DFT results

Q: What does r²SCAN give for Hf4C3N (Pm-3m)?
A: The density of states within about 0.2 eV of the Fermi level is 0.160 states/eV per atom.

Q: What does PET-OMAD-S (machine-learned potential) give for hafnium molybdenum nitride (HfMoN₂) (P-6m2, hexagonal) (remark: without LO-TO splitting)?
A: The highest zone-center phonon is 567 cm-1.

Q: What does r2SCAN0 give for lithium tantalum vanadium oxide (Li₂TaVO₆) (C2/m, monoclinic)?
A: The calculated smallest direct gap is 4.082 eV.

Task: estimate the r²SCAN result for AsPZn₃ (Cmme, orthorhombic) (under 4 GPa pressure).
Answer: density of states within about 0.2 eV of the Fermi level 0.118 states/eV per atom

Q: What does MACE-MPA-0 (machine-learned potential) give for B1 lanthanum nitride?
A: The formation energy is -1.4 eV/atom.
In experiments on it, the formation enthalpy is -316.9 kJ/mol (powder, 298 K, oxide melt solution calorimetry).

Task: estimate the r2SCAN+D4 result for SiC (silicon carbide) (P6₃/mmc, hexagonal) (remark: doubtful: it includes the strain energy of another functional's geometry).
Answer: formation energy 0.5 eV/atom
Experimentally, SiC (phase not stated) has a formation enthalpy of -65 kJ/mol (298 K).

Task: estimate the GGA-PBEsol result for BInSb₂ (P3m1, trigonal).
Answer: volume 25 Å³/atom

Q: What does r2SCAN+D3(BJ) give for Ga₅In₃S₂Se₆ (P3m1, trigonal) (biaxially strained by +2% in the (0001) plane)?
A: The electron effective mass is 0.14 m_e.

Q: What does LAK give for indium gallium aluminum phosphide (In₂GaAlP₄) (P3m1, trigonal)?
A: The volume is 24 Å³/atom.

Task: estimate the CHGNet 0.3.0 (machine-learned potential) result for wurtzite BAs (P63mc) (-1% biaxial strain in the (0001) plane).
Answer: energy relative to the unstrained cell 2.149 meV/atom and mean in-plane stress, positive in tension -2.417 GPa

Q: What does PBE+D3(BJ) give for CdIn2SnO6 (P-6m2)?
A: The calculated band gap is 0.0 eV.

Q: What does HSE06@PBE give for GeO₆Si₂ (C222, orthorhombic) (biaxially strained by -0.5% in the (001) plane)?
A: The calculated smallest direct gap is 6.615 eV.

Q: What does PET-MAD-S 1.6 (machine-learned potential) give for a two-dimensional (2D) nanosheet of GeTe (germanium telluride) (biaxial in-plane strain ε = -1%)?
A: The lowest optical phonon at the zone centre (negative if imaginary) is 59.87 cm⁻¹.

Task: estimate the PBE+U result for Gd2Zn2SiO7 (P-421m).
Answer: magnetic moment 1.2 μB/atom

Q: What does GGA-PBEsol give for a two-dimensional (2D) nanosheet of indium gallium sulfide (InGaS₂)?
A: The mean in-plane Young's modulus of the sheet is 64.26 N/m.

Q: What does GGA-PBEsol give for a two-dimensional (2D) nanosheet of GeSe₂ (germanium diselenide) (biaxial in-plane strain ε = +3.2%)?
A: The electron affinity is 5.9 eV.